PBE+D3(BJ) gives niobium-site iron (next to 6 S) in ordered NbS₁.₅Se₀.₅ (P3m1) (1 in every 8 substituted) (remark: doubtful) a unit-cell edge length a of 3.297 Å, a c of 12.03 Å, a mean dopant-site bond length (CN = 6) of 2.338 Å and a change in average atomic volume of -2.457 %.

PET-OMat-S (machine-learned potential) gives the (100) face of ordered PbS₀.₅Se₀.₂₅Te₀.₂₅ (C2/m) (21.1 Å slab) a surface energy γ of 0.39 J/m².

DFT (PBEsol) gives the (101̄1) face of PtNi₂ (P3̄m1) (8.5 Å slab) a net magnetization of 0.56 Bohr magnetons per atom.

DFT-LDA gives a two-dimensional (2D) nanosheet of ordered W₀.₅Mo₀.₅Te₂ (Cm) (3-layer slab) (remark: doubtful) a CBM depth below vacuum of 4.08 eV.

r2SCAN meta-GGA gives hafnium-site molybdenum in ordered Hf₀.₅Zr₀.₅C (R3̄m) (1 in every 7 substituted) a density of states N(E) averaged over approximately E_F ± 0.4 eV of 0.192 states/eV per atom.

PET-OMat-S (machine-learned potential) gives VMoCo2Si2 (P-4m2) an atomic volume of 13.7 Å³/atom.

DFT-LDA predicts that the (100) surface of PdPt (P4/nmm) (6.9 Å film) has a workfunction of 5.26 eV.

PBE+D3(BJ) gives carbon-site arsenic (next to 3 Si) in ordered Ge₀.₅Si₀.₅C (P3m1) (1 in every 18 substituted) (remark: doubtful) a c of 6.671 Å and a change in average atomic volume of 1.958 %.

DFT (PBE) gives the (110) surface of cubic BAs (F-43m) (10.2 Å film) a ⟨d_NN⟩ of 2.049 Å, a vertical distance between the film's topmost and bottommost nuclei of 8.841 Å and a shortest interatomic distance of 2.008 Å.

r2SCAN meta-GGA predicts that nitrogen-site arsenic (site 2 of 4) in Ga₅AlN₆ (R3) (1 in every 24 substituted) has a substitution energy E_sub of 3.41 eV.

DFT (PBE) predicts that Y₃In₂Al₂GaN₈ (Cm) has an electron band mass of 0.50 mₑ.

DFT (PBE) gives the (100) face of BaMgGe (P4/nmm) (11.6 Å slab) a workfunction of 2.92 eV.

DFT (PBE) gives cubic BaF2 (Fm-3m) a unit-cell edge length a of 6.269 Å. Measurements on it find a = 6.2 Å (cubic, 300 K).

DFT (PBE) gives platinum (Pt) a density of states N(E) averaged over approximately E_F ± 0.4 eV of 1.497 states/eV per atom, a Drude plasma energy ħω_p averaged over directions of 8.850 eV and a product of resistivity and electron mean free path, averaged over directions of 3.485 10⁻¹⁶ Ω m². In the lab, it shows a plasma energy of 5.15 eV (Drude fit by eye to infrared optical constants).

r2SCAN meta-GGA gives a neutral Nb vacancy in Nb2CN (Imm2) (32-atom cell) a density of states N(E) averaged over approximately E_F ± 0.4 eV of 0.436 states/eV per atom.

DFT (PBEsol) gives nitrogen-site oxygen in gallium nitride (GaN) (Cmc2₁) (+1.5% (112̄0) epitaxial strain, dopant fraction 1/16) a calculated maximum gap around the Fermi energy of 1.356 eV and a calculated occupied-unoccupied gap of 0.000 eV. As measured, undoped GaN (wurtzite, P63mc) has a band gap of 3.42 eV (300 K).

DFT (PBEsol) gives AlGa₂BN₄ (Amm2) an average nearest-neighbor distance around Ga (CN = 4) of 1.929 Å.

TPSS gives a neutral Cu vacancy in MoSi2-type Hf2Cu (I4/mmm) (27-atom cell, Cu-rich) (remark: doubtful: it includes the strain energy of another functional's geometry) an E_f of 1.13 eV.

DFT (PBEsol) predicts that the (010) surface of Y2Al2GeSi (Amm2) (4.0 Å film) has a ⟨d_NN⟩ of 2.674 Å, a vertical distance between the film's topmost and bottommost nuclei of 2.679 Å and a shortest interatomic distance of 2.531 Å.

DFT-LDA predicts that neutral interstitial fluorine in silver chromium diselenide (AgCrSe₂) (R3m) (+1% biaxial strain in the (0001) plane, 28-atom supercell) has a total spin moment per cell of 20 μB and a highest spin magnetic moment among all atomic sites of 3.366 μB.

rSCAN predicts that the (0001) face of hcp scandium (20.3 Å slab) has a workfunction of 3.80 eV. As measured, Sc (hcp, P63/mmc) has a work function of 3.5 eV.

DFT (PBE) predicts that selenium-site bismuth (6-fold site) in a sheet of LiSbSe₂ (1 in every 16 substituted) (remark: doubtful: it includes the strain energy of another functional's geometry) has a substitution energy E_sub of 2.10 eV.

PBE+D3(BJ) gives a two-dimensional (2D) nanosheet of CuSnO₂ (P4mm) (3-layer slab) (remark: doubtful) an energy of cleavage of 0.44 J/m².

HSE06@PBE predicts that a sheet of InSe (R3m) (2 layers) has a calculated E_g^dir of 1.740 eV. When bulk InSe (rhombohedral, R3m) is measured, the smallest direct gap is 1.35 eV.